Simulation summary

DFT-r2SCAN gives Sc₂AlN in C2/c a mean atomic volume of 16.1 Å³ per atom. r2SCAN+rVV10 gives TlI-type tin monosulfide a mean atomic volume of 23.9 Å³ per atom. As measured, SnS (Pnma) has a volume of 24.54 Å³/atom (diffraction). DFT-r2SCAN gives ordered Cd₀.₇₅Zn₀.₂₅Se in P-43m a mean atomic volume of 27.2 Å³ per atom. DFT-r2SCAN predicts that Mg₃Pd in P6₃/mmc has a mean atomic volume of 19.4 Å³ per atom. In the lab, Mg3Pd (P63cm) shows a volume of 19.39 Å³/atom (293 K, diffraction). vdW-DF-cx predicts that Sr₂PtGa in R3m has a mean atomic volume of 32.6 Å³ per atom. r2SCAN+rVV10 predicts that HgGeTe in P3m1 has a mean atomic volume of 27.1 Å³ per atom. DFT-r2SCAN gives AcHg₆ in P4/mmm a mean atomic volume of 28.2 Å³ per atom. DFT-r2SCAN predicts that La₂Ni₃Rh in R-3m has a mean atomic volume of 16.8 Å³ per atom.